Simulation summary

r2SCAN+D4 predicts that ZrTe2 (space group P-31c) has a formation energy of -1.0 eV/atom. In the lab, ZrTe2 (P-3m1) shows a formation enthalpy of -294.1 kJ/mol (powder, 298.15 K, fluorine combustion calorimetry).
DFT-r2SCAN predicts that the (100) surface of Ru7Nb9O32 (space group Fmm2) has a specific surface energy of 1.2 J/m2.
DFT-r2SCAN predicts that trigonal Co<sub>2</sub>CuTe(0001) (space group P-3m1, trigonal) has a specific surface energy of 0.1 J/m2.
r2SCAN+rVV10 gives HgIn2GaSnP5 (space group C2) a shear modulus of 37 GPa and an elastic modulus (E) of 95 GPa.
DFT-r2SCAN gives tetragonal NaPt (space group P4/mmm, tetragonal) a bulk elastic modulus of 90 GPa.
DFT-r2SCAN gives rhombohedral RbNaPbTiO<sub>4</sub> (space group R3, rhombohedral) a formation energy of -2.3 eV/atom.
DD-r2SCANH with spin-orbit coupling predicts that BiAl(AsO3)(BO3) (space group #4) has an energy by which the lowest direct gap exceeds the band gap with the DD-r2SCANH functional of 0.04 eV.
a learned potential, on a structure that the potential relaxed and DFT didn't predicts that orthorhombic Hf<sub>9</sub>VSi<sub>4</sub> (space group Fmmm, orthorhombic) has an equilibrium volume V<sub>0</sub> from ML force field relaxation only (no DFT relaxation) of 18.47 Å³/atom, a MLIP formation energy (MLIP-relaxed structure, no DFT relaxation) of -0.617 eV/atom and a MLP-predicted formation energy with respect to competing phases for a structure relaxed by the MLP only, without DFT of 46 meV per atom.